First-principles data

Within vdW-DF3-opt1, hexagonal YH3O3(0001) (t_film = 3.5 Å) is found to have an electron affinity (EA) of 1.72 eV.

In_Zn in Pd5Zn2Si (palladium zinc silicide) (space group No. 55) (1 in every 8 substituted) was studied in r²SCAN, where its density of states within about 0.4 eV of the Fermi energy equals 0.290 states/eV per atom.

P_As (5-fold site) in La2Pd4GeAs3 (space group No. 21) (1 in every 9 substituted) was studied in r²SCAN, where its density of states within about 0.4 eV of the Fermi energy equals 0.406 states/eV per atom.

Al5PAsSb3 (space group No. 160) was studied in TPSS, where its electron band mass equals 0.15 m_e.

The (110) facet of Y2PtIn intermetallic (space group No. 123) (t_film = 7.5 Å) was studied in PET-OMat-S (machine-learned potential), where its surface energy σ equals 0.90 J m-2.

The (11-20) facet of MoNiCu intermetallic (space group No. 187) (t_film = 8.2 Å) was studied in PBEsol, where its work function equals 5.06 eV.

Within SevenNet-0 (machine-learned potential), V_Zn^{0} in TiAuZn2 intermetallic (space group No. 225) (32-site supercell, all Δμ = 0 relative to the elemental phases) is found to have a formation energy E_f of -0.68 eV.

V_Zn^{0} (12-fold site) in NiAg2Zn5 intermetallic (space group No. 139) (supercell of 32 atoms) was studied in HSE06, where its density of states within about 0.4 eV of the Fermi energy equals 0.218 states/eV per atom.

Within PBEsol, V_Ti^{0} (next to 1 C and 3 N) in Ti8C2N3 (space group No. 12) (26-site supercell, all Δμ = 0 relative to the elemental phases) is found to have a formation energy E_f of 4.46 eV.

Within r²SCAN, Se_Ge^{0} (next to 1 S) in Ge6SSeTe4 (space group No. 6) (supercell of 24 atoms) is found to have a mean radial displacement of the defect's first coordination shell (positive outward) of 0.598 Å and a largest displacement of a host atom of 0.610 Å.

Within WC, V_Se^{0} (site 6 of 6) in a sheet of Pt2SSe3 (36-site supercell, all Δμ = 0 relative to the elemental phases) (remark: doubtful: it includes the strain energy of another functional's geometry) is found to have a formation energy E_f of 2.02 eV.

La2Pt3ZnSn4 intermetallic (space group No. 115) was studied in r²SCAN, where its cell parameter a equals 4.556 Å, its lattice parameter c equals 10.98 Å, its volumetric mass density equals 10.23 g/cm³, its mean nearest-neighbour distance equals 2.814 Å and its average distance from Zn to its 4 nearest neighbors equals 2.702 Å.

Within MN12-SX, NiAs-type AlP is found to have a density of states within about 0.4 eV of the Fermi energy of 0.097 states/eV per atom.

orthorhombic KCN (space group No. 59) was studied in HSE06, where its cell parameter a equals 4.233 Å, its b-axis lattice constant equals 6.180 Å, its lattice parameter c equals 5.309 Å, its volumetric mass density equals 1.557 g/cm³, its mean nearest-neighbour distance equals 1.732 Å and its shortest interatomic contact equals 1.166 Å. As measured, it has a = 4.192 Å (5 K, neutron powder diffraction, on the paper's own axes). As measured, KCN (Fm-3m) has a density of 1.553 g/cm³.

The (100) facet of Au6AgIn2 intermetallic (space group No. 136) (t_film = 8.9 Å) was studied in PET-OMAD-S (machine-learned potential), where its surface energy σ equals 1.01 J m-2.

A (10-10) surface slab of Sc3RhNi2Sn3 intermetallic (ca. 13 Å thick, in the ordered crystal's own setting, outermost Sc sites occupied by Y) was studied in PBEsol, where its density of states within about 0.2 eV of the Fermi energy equals 0.645 states/eV per atom.

Within r2SCAN+D3(BJ)-ATM, the (110) surface of MgY2Sc (space group P4mm) (9.9 Å film) is found to have a density of states within about 0.2 eV of the Fermi energy of 1.551 states/eV per atom.

Cd_Gd in GdVO4 (gadolinium vanadium oxide) (space group No. 141) (1 in every 6 substituted) was studied in HSE06, where its calculated maximum bandgap in the neighbourhood of the Fermi energy equals 4.062 eV, its calculated gap between the highest occupied and lowest unoccupied levels equals 0.000 eV, its M_tot per cell equals 34 Bohr magnetons and its maximum atom-resolved spin moment equals 6.846 Bohr magnetons.

Within SevenNet-l3i5 (machine-learned potential), the (001) surface of SrNiGe2 (space group Cmcm) (8.3 Å film) is found to have a surface energy σ of 0.68 J m-2.

Within r2SCAN+D3(BJ), Ba3SrTa2O9 (barium strontium tantalum oxide) (space group No. 176) is found to have a calculated maximum bandgap in the neighbourhood of the Fermi energy of 4.660 eV and a calculated gap between the highest occupied and lowest unoccupied levels of 4.660 eV.

V_Rh^{0} (site 2 of 4) in Ta2MoRh9 intermetallic (space group No. 123) (supercell of 48 atoms) was studied in HSE06, where its density of states within about 0.4 eV of the Fermi energy equals 0.429 states/eV per atom.

A (001) surface slab of VMo intermetallic (film thickness ~12 Å, {100}-oriented with respect to the parent cubic axes) was studied in PBEsol, where its density of states within about 0.2 eV of the Fermi energy equals 1.284 states/eV per atom.

Within PBEsol, the (110) surface of SrCaAuAl (space group Amm2) (6.2 Å film) is found to have a density of states within about 0.2 eV of the Fermi energy of 0.880 states/eV per atom.

Within HSE06, the (110) facet of Rb2LiAlH6 (rubidium lithium aluminum hydride) (space group No. 225) (t_film = 5.6 Å) is found to have a film thickness (nucleus to nucleus) of 4.933 Å and a shortest interatomic contact of 1.673 Å.